r2SCAN gives Ca4GeSe5 (I4) a V/N of 25.8 Å^3/atom.
PBEsol predicts that AlB2P2As (Imm2) (+1% biaxial strain in the (100) plane) (remark: without LO-TO splitting) has a maximum zone-center phonon frequency (no LO-TO splitting) of 680 cm⁻¹.
rigid-ion Morse (force field) gives delafossite ScCuO2 (R-3m) (+1.5% biaxial strain in the (11-20) plane, other dimensions held) (remark: without LO-TO splitting) a maximum zone-center phonon frequency (no LO-TO splitting) of 759 cm⁻¹.
PET-OMAD-S (machine-learned potential) predicts that Ga3LaSc2 (P4/mmm) (ε_biax = -1.6% in the (001) plane) (remark: without LO-TO splitting) has a maximum zone-center phonon frequency (no LO-TO splitting) of 213 cm⁻¹.
PBEsol predicts that AlPtTa (F-43m) has a C44 of 101.1 GPa, a ν_H of 0.307, a longitudinal acoustic velocity (polycrystalline average) of 4.953 km s⁻¹, a transverse wave speed c_T in a polycrystalline solid of 2.614 km s⁻¹ and an elastic Debye temperature θ_D of 331.4 K.
r2SCAN predicts that AlAsInP (Pmm2) (ε_biax = -1.2% in the (010) plane) has a V/N of 23.8 Å^3/atom.
HSE06 gives V2Al3Zn3 (C222) (remark: doubtful) a bulk modulus B_0 of 106 GPa.
PBEsol predicts that ordered Ta2.5Nb0.5N5 (Amm2) has a ΔH_f of -1.11 eV atom⁻¹.
SevenNet-0 (machine-learned potential) predicts that Ag3LaZn2 (P6/mmm) (remark: without LO-TO splitting) has a maximum zone-center phonon frequency (no LO-TO splitting) of 189 cm⁻¹.
HSE12 predicts that beta-F2Pb has a calculated bandgap of 6.14 eV. In the lab, it shows a band gap of 5.0 eV (CaF2 type, approximate).
PBEsol predicts that Zr3Ag2AuAl3 (P-62m) has a lowest zone-centre optic mode frequency (negative when imaginary) of 76.65 cm⁻¹.
r2SCAN predicts that Cu2GaBS4 (I-4) has a lowest zone-centre optic mode frequency (negative when imaginary) of 89.07 cm⁻¹.
rev-vdW-DF2 predicts that IrNiW6 (Pm-3) has a V/N of 15.1 Å^3/atom.
PET-OMat-S (machine-learned potential) gives AgCd5Pd2 (Cmmm) (remark: doubtful: it relaxed to a cell whose proportions differ from the given one's by over 8%) a V/N of 18.9 Å^3/atom.
optPBE-vdW gives Sc2SiGeTe6 (R3) a m_e* of 0.77 m₀.
HSE06 gives ordered Mg0.5Zn0.5S (P3m1) (pressure: 4 GPa) a calculated bandgap of 3.79 eV.
r2SCAN gives CGe4Si (P3m1) (pressure: 6 GPa) a volumetric change of -5.678 %.
r2SCAN+rVV10 gives zinc-blende MgS a V/N of 22.4 Å^3/atom. In the lab, MgS (Fm-3m) shows a volume of 17.61 Å³/atom (diffraction).
LDA predicts that AgHg2GaTe4 (I-42m) has a ΔH_f of -0.18 eV atom⁻¹.
PBEsol predicts that tetragonal Ag2CdI4 (I-42m) (ε_biax = +2.4% in the (100) plane) (remark: without LO-TO splitting) has a maximum zone-center phonon frequency (no LO-TO splitting) of 142 cm⁻¹.
LDA gives Ti3MoNi2 (P4/mmm) a D(E) averaged from about 0.4 eV below to about 0.4 eV above E_F of 1.102 states/eV per atom.
r2SCAN predicts that ordered Mo0.5W1.5Ta (P-3m1) has a product of resistivity and electron mean free path along the c direction of 9.082 10⁻¹⁶ Ω m².
r2SCAN predicts that As2LaNi2 (I4/mmm) (ε_biax = +0.75% in the (001) plane) has a D(E) averaged from about 0.2 eV below to about 0.2 eV above E_F of 0.451 states/eV per atom, a strain energy per atom of 0.363 meV atom⁻¹ and an average in-plane stress (tensile positive) of 0.582 GPa.
WC gives Au3CaMg2 (P4/mmm) (remark: doubtful: it includes the strain energy of another functional's geometry) a ΔH_f of -0.65 eV atom⁻¹.